Computed values

Crystal	Space group	System	Theory	Result	measured
Ni2GaAl2Pb5	Imm2	-	PBE	net magnetic moment μ 0.0 μ_B/atom	-
Mg3Sb2	P-3m1	-0.75% biaxial strain in the (0001) plane	MACE-MPA-0+D3(BJ) (machine-learned potential)	mean atomic volume 25 Å³ per atom	unstrained Mg3Sb2 (P-3m1): volume = 26.18 Å³/atom (diffraction)